GGA-PBEsol gives a neutral oxygen vacancy defect (site 2 of 2) in trilead tetraoxide [P4<sub>2</sub>/mbc, No. 135] (cell size N<sub>atoms</sub> = 28) a calculated widest gap near the Fermi level of 1.281 eV and a calculated gap between filled and empty levels of 1.281 eV. In experiments on undoped Pb3O4 (red lead, P42/mbc), the band gap is 2.14 eV.
HSEsol gives a neutral native molybdenum interstitial in 3R-molybdenum(IV) selenide (cell size N<sub>atoms</sub> = 36) a calculated widest gap near the Fermi level of 0.399 eV and a calculated gap between filled and empty levels of 0.392 eV. In the lab, MoSe2 (R3m) shows an optical gap of 1.54 eV (nanostructure, 1 layer, photoluminescence).
r2SCAN+rVV10 gives a neutral aluminum vacancy defect (site 1 of 4) in ordered AlSe<sub>0.5</sub>S<sub>0.5</sub> [R3m, No. 160] (cell size N<sub>atoms</sub> = 32) (remark: doubtful: the moment doesn't fit the electron count, so bands are partly filled on this k-mesh) a calculated widest gap near the Fermi level of 0.910 eV and a calculated gap between filled and empty levels of 0.000 eV.
HSE06 hybrid DFT predicts that fluorine substituting for oxygen (next to 2 Al) in Pb<sub>2</sub>AlNbO<sub>6</sub> [P4/mmm, No. 123] (x_F = 16.7%) (remark: doubtful: the moment doesn't fit the electron count, so bands are partly filled on this k-mesh) has a calculated widest gap near the Fermi level of 2.323 eV, a calculated gap between filled and empty levels of 0.000 eV, a net spin moment of the cell of 0.749 μB and a largest spin moment on one atom of 0.614 μB.